We ran HSE06 on ZrTi3O8 in C222 and found that its computed VBM–CBM gap is 3.7 eV.

When SnTi3O8 in P-4 is calculated with PBEsol, the average volume per atom is 24 Å^3/atom.

We ran vdW-DF-cx on a two-dimensional (2D) nanosheet of W2S3Se (remark: doubtful) and found that its electron affinity is 3.6 eV.

We ran WC on NaZn2Ge2 in I4/mmm and found that its density of states within about 0.2 eV of the Fermi energy is 0.195 states/eV per atom.

When W2MoO9 in P-3m1 (+1.6% uniaxial strain along [0001], other dimensions held) is calculated with PBEsol, the strain energy is 3.219 meV per atom and the axial stress under uniaxial loading (tensile positive) is 5.136 GPa.

When Pb2CGe in Cm is calculated with SevenNet-l3i5 (machine-learned potential), the E_form is 0.9 eV atom⁻¹.

When MgZrO3 in Cm is calculated with r2SCAN, the a is 15.07 Å, the b is 3.211 Å, the c is 7.703 Å, the crystal density is 4.504 g/cm3, the avg. NN distance r_NN is 2.018 Å and the ∠(a, c) of the conventional cell is 104.0 deg.

When Ba2PbZrO6 in P4/mmm is calculated with MACE-MPA-0 (machine-learned potential), the average volume per atom is 16 Å^3/atom.

When CdSn5O6 in Cm (-0.75% uniaxial strain along [100]) is calculated with LDA, the strain energy is 0.266 meV per atom and the axial stress under uniaxial loading (tensile positive) is -0.704 GPa.

When KRbH2 in P4/mmm is calculated with r2SCAN, the orientationally averaged effective hole mass (harmonic average) is 0.531 mₑ, the G_H is 11.46 GPa, the isotropic Young's modulus in the Voigt–Reuss–Hill (VRH) scheme is 27.84 GPa, the elastic modulus C11 is 54.85 GPa and the elastic modulus C12 is -3.23 GPa.

When Hf2Fe4SnC in P4/mmm (using the Ti2Fe4SnC cell parameters) is calculated with PBEsol, the avg. NN distance r_NN is 2.426 Å and the mean first-shell distance at the Hf site is 2.564 Å.

Experimentally, PdTe2 (P-3m1) has a volume of 23.90 Å³/atom (113 K, diffraction). When PdTe2 in P-3m1 is calculated with PBE, the average volume per atom is 26 Å^3/atom.

When AgCuSn8 in C222 is calculated with PBE, the average volume per atom is 26 Å^3/atom.

We ran PBEsol on MoRuSi in F-43m and found that its incompressibility is 230 GPa.

We ran rigid-ion Morse (force field) on perovskite BaSnO3 (+0.5% [111] uniaxial strain) and found that its lowest ω_opt(Γ) (< 0 if imaginary) is 137.9 cm-1.

We ran r2SCAN+rVV10 on YScAl2N4 in Pmm2 (-3% [100] uniaxial strain) and found that its orientationally averaged effective hole mass (harmonic average) is 0.428 mₑ.

We ran SevenNet-l3i5+D3(BJ) (machine-learned potential) on Sn2ZnO3 in Cmm2 (under 6 GPa) and found that its average volume per atom is 14 Å^3/atom.

When BiSbS2I2 in Pmn21 (+1.5% uniaxial strain along [100], other dimensions held) is calculated with PBE+D3(BJ) (remark: without LO-TO splitting), the top zone-centre optical mode is 310 cm-1.

When Si4Ge3C in P-43m is calculated with PBE, the density of states within about 0.2 eV of the Fermi energy is 0.057 states/eV per atom.

When Be3ZnO4 in I-42m is calculated with r2SCAN+rVV10, the G_H is 114.7 GPa, the isotropic Young's modulus in the Voigt–Reuss–Hill (VRH) scheme is 289.9 GPa, the elastic modulus C11 is 314.9 GPa, the elastic modulus C12 is 153.5 GPa and the elastic modulus C13 is 158.3 GPa.

We ran LAK on fcc Cu and found that its density of states within about 0.2 eV of the Fermi energy is 0.290 states/eV per atom and its mean carrier speed at the Fermi energy is 11.46 10⁵ m/s.

We ran PBE on PtAl2 in I4/mmm and found that its lowest ω_opt(Γ) (< 0 if imaginary) is 146.1 cm-1.

When Hf2N2O in C2/c (-3% (001) biaxial strain) is calculated with HSE06, the computed VBM–CBM gap is 3.2 eV.

We ran PBEsol on a sheet of NbMoO4 (+3.6% biaxial strain in its plane) and found that its workfunction is 7.3 eV.